thortveitite-type magnesium pyroarsenate, [100] axis strained uniaxially by +0.8%
functional: HSE06@PBE
calculated direct band gap: 5.138 eV

La<sub>4</sub>ZrSi<sub>2</sub>O<sub>12</sub> (space group R-3), (0001) plane strained biaxially by -2.4%, remaining dimensions unchanged
functional: HSE06@PBE
calculated direct band gap: 6.162 eV

2H-indium arsenide
functional: PBE0
calculated direct band gap: 0.849 eV
experimental value: InAs (wurtzite, P63mc): band gap = 0.48 eV (nanostructure, 10 K, polarized photocurrent spectroscopy)

KCu<sub>3</sub>O<sub>2</sub> (space group R-3m), under an applied pressure of 2.5 GPa
functional: HSE03
calculated direct band gap: 2.804 eV

Ca<sub>2</sub>InTaO<sub>6</sub> (space group P4/mmm)
functional: DFT-PBEsol
calculated direct band gap: 2.739 eV

MgZn<sub>2</sub>O<sub>3</sub> (space group P6<sub>3</sub>mc)
functional: PW91
calculated direct band gap: 1.492 eV
experimental value: MgZn2O3 (alloy, P63mc): band gap = 3.99 eV (film, optical transmission)

Ba<sub>2</sub>SnTiO<sub>6</sub> (space group Fm-3m)
functional: DFT-PBE
calculated direct band gap: 2.750 eV

ordered Cd<sub>0.5</sub>Zn<sub>0.5</sub>S<sub>0.5</sub>Se<sub>0.5</sub> (space group P3m1)
functional: HSE06@PBE
calculated direct band gap: 2.192 eV
experimental value: Cd0.5Zn0.5S0.5Se0.5 (wurtzite, P63mc): band gap = 2.45 eV (film, 300 K, optical transmission)

Al<sub>3</sub>PAs<sub>2</sub> (space group I-4m2), [100] axis strained uniaxially by +2.25%
functional: GW (G₀W₀@PBE)
calculated direct band gap: 2.337 eV

Ga7AlP3As5 (space group Cm), -1.5% uniaxial strain along [001]
functional: HSE06@PBE
calculated direct band gap: 1.471 eV

LuAP (LuAlO<sub>3</sub>) (space group C2/m)
functional: DFT-PBEsol
calculated direct band gap: 4.054 eV

ordered Cs<sub>0.5</sub>Rb<sub>0.5</sub>Cl<sub>4</sub> (space group Pc)
functional: DFT-HSE06
calculated direct band gap: 3.951 eV

cadmium germanium nitride (CdGeN<sub>2</sub>) (space group P3m1), biaxially strained by +3% in the (10-10) plane
functional: PBEsol+D3(BJ)
remark: doubtful: the gap is so narrow that the bands may be crossed or inverted
calculated direct band gap: 0.034 eV

cuprite-type silver oxide (space group Pn-3m)
functional: DFT-PBEsol
remark: doubtful: the gap is so narrow that the bands may be crossed or inverted
calculated direct band gap: 0.068 eV
experimental value: band gap = 1.2 eV (approximate value)

Li<sub>2</sub>HfTeO<sub>6</sub> (space group R3)
functional: DFT (LDA)
calculated direct band gap: 3.612 eV

NaLi<sub>2</sub>CuO<sub>2</sub> (space group I4mm), biaxially strained by -3% in the (001) plane
functional: DFT-PBE
calculated direct band gap: 3.018 eV